Simulation summary

MnRh6Pt (P4/mmm) by r2SCAN meta-GGA => net magnetic moment μ 0.00 Bohr magnetons per atom
YMgSe2 (R3m) by r2SCAN meta-GGA => net magnetic moment μ 0.24 Bohr magnetons per atom
Mg4CoZn (I4/mcm) by r2SCAN meta-GGA => net magnetic moment μ 0.00 Bohr magnetons per atom
Ni2PtCu3 (R-3m) by r2SCAN meta-GGA => net magnetic moment μ 0.21 Bohr magnetons per atom
Sr16Fe16O43 (P-1) by r²SCAN+U => net magnetic moment μ 0.22 Bohr magnetons per atom
CrMnIr2 (P4/mmm) by r2SCAN meta-GGA => net magnetic moment μ 0.11 Bohr magnetons per atom
La9Al3N2 (P-3m1) by r2SCAN meta-GGA => net magnetic moment μ 0.10 Bohr magnetons per atom
CeCuGa3 (I4mm) by r2SCAN meta-GGA => net magnetic moment μ 0.00 Bohr magnetons per atom [observed: CeCuGa3 (tetragonal BaAl4-type, Cu/Ga disordered, I4/mmm): saturation moment per atom 0.28 μB (single crystal, 2 K, SQUID magnetisation)]
Hf2CoRh (P4/mmm) by r2SCAN meta-GGA => net magnetic moment μ 0.00 Bohr magnetons per atom
NiNbO4 (C2/m) by r²SCAN+U => net magnetic moment μ 0.17 Bohr magnetons per atom
Fr2Pu3S6 (C2/m) by r²SCAN+rVV10 => net magnetic moment μ 1.27 Bohr magnetons per atom
CsRbPaBr6 (P-31c) by r²SCAN+rVV10 => net magnetic moment μ 0.11 Bohr magnetons per atom
CsBa2UO5 (Immm) by r²SCAN+U => net magnetic moment μ 0.00 Bohr magnetons per atom
NbMnB3 (Cmcm) by r2SCAN meta-GGA => net magnetic moment μ 0.00 Bohr magnetons per atom
Cr5Sb4 (I4/m) by r2SCAN meta-GGA => net magnetic moment μ 0.00 Bohr magnetons per atom
Rh4PdPt8 (C2/m) by r2SCAN meta-GGA => net magnetic moment μ 0.52 Bohr magnetons per atom
TaFeB (P-62m) by r2SCAN meta-GGA => net magnetic moment μ 0.11 Bohr magnetons per atom
ZrTi2Al3 (Cmmm) by r2SCAN meta-GGA => net magnetic moment μ 0.00 Bohr magnetons per atom
Hf2Zr4Ti (C2/m) by r2SCAN meta-GGA => net magnetic moment μ 0.00 Bohr magnetons per atom
Sr5Ca4 (I4/mmm) by r2SCAN meta-GGA => net magnetic moment μ 0.16 Bohr magnetons per atom
CoTe2O5 (Pbcn) by r²SCAN+U => net magnetic moment μ 0.00 Bohr magnetons per atom
Ni2RhIr (I-4m2) by r2SCAN meta-GGA => net magnetic moment μ 0.00 Bohr magnetons per atom
CoMn2Fe3(PO4)6 (P1) by r²SCAN+U => net magnetic moment μ 0.03 Bohr magnetons per atom
VRhIrPt (Pmmm) by r2SCAN meta-GGA => net magnetic moment μ 0.14 Bohr magnetons per atom